Computed values

r2SCAN meta-GGA gives AcIrH3 (Pm-3m, #221) a formation energy from the elements of -0.5 eV atom⁻¹.
r2SCAN meta-GGA gives NaHoTi2O6 (Pbcm, #57) a formation energy from the elements of -3.4 eV atom⁻¹.
r2SCAN meta-GGA predicts that LaYIr2H4 (Amm2, #38) has a formation energy from the elements of -0.7 eV atom⁻¹.
r2SCAN+rVV10 predicts that ZrI3 (P63/mcm) has a formation energy from the elements of -1.1 eV atom⁻¹. Measurements on ZrI3 (P63/mcm) find a formation enthalpy of -431 kJ/mol (hexagonal).
r2SCAN meta-GGA gives LiHf2Re (Fm-3m) a formation energy from the elements of -0.2 eV atom⁻¹.
r2SCAN+rVV10 gives HfMoAs4 (Cm, #8) a formation energy from the elements of -0.5 eV atom⁻¹.
r2SCAN meta-GGA gives kesterite Cu2ZnSnS4 a formation energy from the elements of -0.6 eV atom⁻¹. When Cu2ZnSnS4 (I-4) is measured, the formation enthalpy is -468 kJ/mol (at 298 K, by reaction calorimetry from simple sulphides).
r2SCAN meta-GGA gives Ca2PI (R-3m) a formation energy from the elements of -1.6 eV atom⁻¹.
r2SCAN+D4 predicts that LiLu2CuSe4 (P2_1/m, #11) has a formation energy from the elements of -1.6 eV atom⁻¹.
DFT (PBEsol) gives half-Heusler MgAuSn a formation energy from the elements of -0.5 eV atom⁻¹.
r2SCAN+rVV10 gives Ta3Ga2 (P4/mbm) a formation energy from the elements of -0.4 eV atom⁻¹.
r2SCAN meta-GGA gives BaZn2 (Imma, #74) a formation energy from the elements of -0.2 eV atom⁻¹.
r2SCAN meta-GGA predicts that K2PdBr6 (Fm-3m) has a formation energy from the elements of -1.1 eV atom⁻¹.
r2SCAN meta-GGA gives LiSbTe2 (R-3m) a formation energy from the elements of -0.5 eV atom⁻¹.
r2SCAN+rVV10 gives CaAl2As2 (R-3m) a formation energy from the elements of -0.8 eV atom⁻¹.
PBE0 predicts that LuAsO4 (I41/a) has a formation energy from the elements of -2.4 eV atom⁻¹.
r2SCAN+rVV10 gives TlTaBr5Cl3 (P1, #1) a formation energy from the elements of -1.0 eV atom⁻¹.
r2SCAN meta-GGA predicts that NiSi4P3 (Pmmn, #59) (spin polarisation off) has a formation energy from the elements of -0.2 eV atom⁻¹.
optB86b-vdW predicts that PdPtHfS6 (P312, #149) has a formation energy from the elements of -0.7 eV atom⁻¹.
r2SCAN meta-GGA predicts that KTlTe3 (Imm2, #44) has a formation energy from the elements of -0.5 eV atom⁻¹.
r2SCAN meta-GGA predicts that CaNiAsH2 (P-6m2, #187) has a formation energy from the elements of -0.6 eV atom⁻¹.
r2SCAN meta-GGA gives Pd4PtInSi (P4/mmm, #123) a formation energy from the elements of -0.6 eV atom⁻¹.
r2SCAN+rVV10 predicts that SiB3N3H4 (C2) has a formation energy from the elements of -0.8 eV atom⁻¹.
r2SCAN+rVV10 predicts that LiAgBr2 (Pmc21) has a formation energy from the elements of -1.0 eV atom⁻¹.